DFT results

crystal; space group; case; method; remark; theoretical E_gap [eV]; observed
Sn2S3Se; C2/m; -; HSE12s; -; 1.42; -
MgCuTeF; P4/nmm; -; DFT-LDA; -; 0.22; -
wurtzite-stannite Cu2CdSiS4; -; +1.5% uniaxial strain along [010], other dimensions held; GW (G₀W₀@r2SCAN); doubtful: the differences between the cells may be largely numerical noise or rounding; 1.86; unstrained Cu2CdSiS4 (orthorhombic, Pmn21): band gap = 2.45 eV
ZrSSe; P63mc; -; HSE06+D3(BJ); -; 1.20; ZrSSe (alloy, P-3m1): band gap = 1.32 eV (optical absorption)